* cubic UO3 (uranium trioxide) in Pm-3m, cubic: HSE06 computed energy band gap 3.24 eV [observed: band gap 2.17 eV (experimental value quoted from Idriss)]
* orthorhombic Bi4O4Se3 in Amm2, orthorhombic, substitutional germanium impurity at the selenium site (GeSe): the study of a defect (r2SCAN, against HSE06's band edges) E_f(defect) at EF = (EV + EC)/2 for the most favorable chemical potentials 3.69 eV, ΔHf of the defect at EF = E_VBM + Eg/2 on its energetically preferred site, in its most favorable growth limit 3.60 eV
* tetragonal Cu3AlSe4 in I-42m, tetragonal: r2SCAN+rVV10 E_f -0.46 eV per atom
* rhombohedral Cu4SnP10 in R3m, rhombohedral, (10-17)-oriented surface: r2SCAN+rVV10 (remark: may be polar) surface formation energy 1.04 J m⁻²
* tetragonal Ag3GeTe4 in I-42m, tetragonal: r2SCAN+rVV10 ρ 6.17 g cm⁻³, energy relative to the most stable decomposition products 26 meV atom⁻¹, cohesive energy 2.99 eV per atom, N(EF) 0.59 per eV per atom
* orthorhombic ScZr2N2 in Immm, orthorhombic: r²SCAN compression modulus 163 GPa
* wolframite indium tantalate in P2/c, monoclinic: r²SCAN ρ 8.23 g cm⁻³, energy relative to the most stable decomposition products -58 meV atom⁻¹, cohesive energy 6.25 eV per atom
* Fe5Ga3Ge2 in Cmcm: r²SCAN total magnetic moment per atom 0.00 μ_B/atom
* orthorhombic Y3GaO6 in Cmc21, orthorhombic, (010)-oriented surface: the study of adsorption in HSE06+D4 (starting from r2SCAN's structures) HSE06-D4 adsorption energy of OH 0.20 eV
* tetragonal BeAl2SiN4 in I-4, tetragonal: HSE06+D3 computed lowest direct bandgap 4.69 eV, ρ 3.36 g cm⁻³
* keutschite (AgCu2AsS4): r²SCAN (remark: no self-trapped carrier was found) hole self-trapping energy 0.00 eV
* tetragonal Y2NiAl4Ge2 in I4/mmm, tetragonal: r²SCAN volume per atom 18.3 Å³/atom
* ferroelectric lithium tantalate, substitutional rhodium impurity at the tantalum site (RhTa): the study of a defect (r2SCAN, against HSE06's band edges) E_f(defect) at EF = (EV + EC)/2 for the most favorable chemical potentials 1.16 eV
* PbCeV2O8 in I-4m2, (100) surface: PET-MAD non-dissociative CH4 adsorption energy for structures optimised and evaluated with a machine-learning interatomic potential -0.58 eV
* monoclinic Bi3AsTe3 in P21/m, monoclinic, substitutional iodine impurity at the tellurium site (ITe): a hydrogen-like model (on r2SCAN+rVV10's band mass) (remark: a hydrogen-like estimate) HSE06 donor charge transition level below the conduction band minimum 0.00 eV, deepest defect energy level above the VBM or below the CBM, whichever is closer (DFT-HSE06) 0.00 eV
* Y5Au2Si2 in Cmce, (401) surface: r²SCAN surface formation energy 1.23 J m⁻²
* rhombohedral TcFe12 in R-3, rhombohedral, (52-70)-oriented surface: r²SCAN work function Φ 4.85 eV
* tetragonal CaLa2Se4 in I-42d, tetragonal: r2SCAN+rVV10 volume per atom 26.1 Å³/atom
* triclinic BaSb2F12 (barium hexafluoroantimonate) in P-1, triclinic: r2SCAN+rVV10 volume per atom 13.9 Å³/atom
* orthorhombic ZrGe2O6 in Pbcn, orthorhombic: HSE06 computed lowest direct bandgap 4.91 eV
* triclinic Ag8BiGa7Se8S8 in P1, triclinic: r2SCANh computed band gap including spin-orbit coupling 1.77 eV, ρ 5.35 g cm⁻³, energy relative to the most stable decomposition products 34 meV atom⁻¹
* cubic RhSbSe in P213, cubic: HSE06 hole Fermi surface complexity factor (HSE06) 6.3, HSE06 hole effective mass along the lightest direction 0.34 m0, HSE06 hole effective mass along the heaviest direction 0.34 m0, HSE06 minimum direct VB1–VB2 splitting near the VBM 0.35 eV, assured p-type complexity factor at the HSE06 level 6.3, assured valence-band density of states effective mass at the HSE06 level 1.15 m0
* rhombohedral Ca2Hf7O16 in R-3, rhombohedral: r²SCAN volume per atom 12.2 Å³/atom [observed: volume 12.21 Å³/atom (diffraction)]
* cubic Hf6Ni7Ga16 in Fm-3m, cubic: r²SCAN volume per atom 14.7 Å³/atom
* trigonal Al2Se3 (aluminum selenide) in P-3m1, trigonal: r2SCAN+rVV10 layer exfoliation energy 16.9 meV Å⁻²
* ZnIn3AsSe4 in P1: r2SCAN+rVV10 shallow-donor binding energy in the hydrogenic effective-mass approximation 14.1 meV, orbit radius of a donor electron in the hydrogenic model 46.8 Å, static relative permittivity εr screening a point charge 10.9
* triclinic Ca7FeNb8F48 in P-1, triclinic: r²SCAN shear modulus G 12 GPa, elastic modulus (E) 21 GPa
* orthorhombic Y2ZrO5 in Cmcm, orthorhombic, pair: Y Zr: PET-MAD, in a cluster expansion on structures that the potential relaxed and DFT didn't cluster-expansion ordering energy based on a machine-learned interatomic potential 15 meV atom⁻¹
* orthorhombic Hf3SnN in Cmcm, orthorhombic: LDA computed energy band gap 0.00 eV
* orthorhombic Y4NiGa3 in Pmm2, orthorhombic: r²SCAN shear modulus G 33 GPa, elastic modulus (E) 85 GPa
* monoclinic CaAsS3 in P21/c, monoclinic: r2SCAN+rVV10 volume per atom 22.9 Å³/atom
* orthorhombic Sc3Pt2In3 in Cmcm, orthorhombic: r²SCAN (remark: with most of the surface rearranged) mean surface energy of the equilibrium morphology 1.13 J m⁻², percentage area of the main crystallographic form in the equilibrium habit 21 %, flatness of the equilibrium crystal habit 1.074, elongation ratio of the Wulff shape 1.01, ECS sphericity 0.96, energy of formation for a particle 5 nanometres in size -0.616 eV per atom